First-principles data

Formula & Space group & Case & Functional & Remark & Result & experiment \\
\hline
Cs2 F4 O2 Pu1 & C2/m & - & r2SCAN & - & maximum atom-resolved spin moment 2.251 μ_B & - \\
BaLaFeTiO6 & I-4 & - & r2SCAN & not the ground state & maximum atom-resolved spin moment 4.085 μ_B; median energy of optical transitions 6.398 eV & - \\
Al2 Fe3 Ga1 & P4/mmm & - & WC & - & maximum atom-resolved spin moment 0.772 μ_B & - \\
Br6 Rb2 U1 & Fm-3m & +4.5% biaxial strain in the (001) plane & r2SCAN & - & maximum atom-resolved spin moment 2.128 μ_B; E_strain -31.83 meV/atom; mean in-plane stress σ∥ (positive = tensile) 0.480 GPa & - \\
Np1 Pd2 Si2 & I4/mmm & - & PBEsol+SOC & - & maximum atom-resolved spin moment 3.168 μ_B; maximum on-site orbital magnetic moment (absolute value) 3.111 μ_B & - \\
ferric chloride & - & freestanding sheet & PBEsol & not the ground state & maximum atom-resolved spin moment 3.799 μ_B & - \\
Bi2 Fe1 O6 Sr1 & R3 & spins 120° spiral & HSE06 & - & maximum atom-resolved spin moment 4.179 μ_B & - \\
C4H12Br2CuN20 & P4nc & - & r²SCAN+D3(BJ) & doubtful: two programs disagree under rVV10 & maximum atom-resolved spin moment 0.687 μ_B & - \\
Cl1 Cr2 I1 Se2 & Pmm2 & +1% biaxial strain in the (001) plane & HSE06 & - & maximum atom-resolved spin moment 3.150 μ_B & - \\
Au3 V1 & Pm-3m & - & LDA & - & maximum atom-resolved spin moment 2.312 μ_B & - \\
F6 Ge1 K2 Mn1 & R-3 & +2% biaxial strain in the (0001) plane, other dimensions held & PBEsol & - & maximum atom-resolved spin moment 4.514 μ_B; E_strain 4.268 meV/atom; mean in-plane stress σ∥ (positive = tensile) 2.683 GPa & - \\
monoclinic wolframite-type copper tungstate & - & - & LDA+U & not the ground state & maximum atom-resolved spin moment 0.670 μ_B & CuWO4 (P-1): ordered moment 0.67 μB (for Cu) \\
Br6 Cs2 K1 Mo1 & Fm-3m & - & PBEsol+SOC & - & maximum atom-resolved spin moment 2.406 μ_B; maximum on-site orbital magnetic moment (absolute value) 0.024 μ_B & - \\
I6 K2 Na1 U1 & Fm-3m & - & r2SCAN & - & maximum atom-resolved spin moment 2.889 μ_B & - \\
B2 Ba2 Mn1 O6 & C2/m & spins alternating (010) planes & DD-RSH-CAM & - & maximum atom-resolved spin moment 4.687 μ_B & - \\
Ag3VF7 & Cm & - & optB88-vdW & - & maximum atom-resolved spin moment 0.962 μ_B & - \\